{"compound": "ScZrTaV", "space_group": "Pmm2", "system": "+1.5% biaxial strain in the (001) plane", "method": "PBEsol", "atomic volume [A^3/atom]": 18.8}
{"compound": "Sr2TiReO6", "space_group": "Fm-3m", "method": "PBEsol", "atomic volume [A^3/atom]": 11.9}
{"compound": "Ca3Ce3CdPb", "space_group": "R-3m", "method": "MACE-MPA-0 (machine-learned potential)", "atomic volume [A^3/atom]": 30.7}
{"compound": "CaCuSnO4", "space_group": "I4mm", "system": "at 6 GPa", "method": "PBEsol", "atomic volume [A^3/atom]": 11.2}
{"compound": "ZrO2", "space_group": "P3121", "method": "PET-OMat-S (machine-learned potential)", "atomic volume [A^3/atom]": 25.7, "experiment": "ZrO2 (P21/c): volume 11.74 Å³/atom (diffraction)"}
{"compound": "Co3Ag3Sn2", "space_group": "Pmm2", "method": "PET-OMat-S (machine-learned potential)", "atomic volume [A^3/atom]": 16.3}
{"compound": "wurtzite GeC", "space_group": "P63mc", "method": "PBEsol", "atomic volume [A^3/atom]": 11.9}
{"compound": "Sn4SSe2Te", "space_group": "Pm", "method": "rev-vdW-DF2", "atomic volume [A^3/atom]": 28.1}
{"compound": "YScGaN3", "space_group": "Pm", "method": "PBE", "atomic volume [A^3/atom]": 12.3}
{"compound": "33R-SiC", "space_group": "R3m", "system": "-1% uniaxial strain along [1-100]", "method": "LDA", "atomic volume [A^3/atom]": 10.1, "experiment": "unstrained SiC (P3m1): volume 10.33 Å³/atom (diffraction)"}
{"compound": "InAlPSb", "space_group": "Pmm2", "method": "PET-MAD-S 1.6 (machine-learned potential)", "atomic volume [A^3/atom]": 27.2}
{"compound": "WMoO6", "space_group": "Pmm2", "system": "+1.5% uniaxial strain along [001]", "method": "LDA", "atomic volume [A^3/atom]": 13.7}
{"compound": "Sc2GaAl2N5", "space_group": "Imm2", "method": "PBEsol", "atomic volume [A^3/atom]": 12.1}
{"compound": "Eu4Ag3InAs4", "space_group": "P-6m2", "method": "LDA", "atomic volume [A^3/atom]": 22.1}
{"compound": "Sn4S5Se2Te", "space_group": "Cm", "method": "PET-OMat-S (machine-learned potential)", "atomic volume [A^3/atom]": 26.5}
{"compound": "wurtzite BP", "space_group": "P63mc", "method": "PBE", "atomic volume [A^3/atom]": 11.7, "experiment": "BP (F-43m): volume 11.77 Å³/atom (diffraction)"}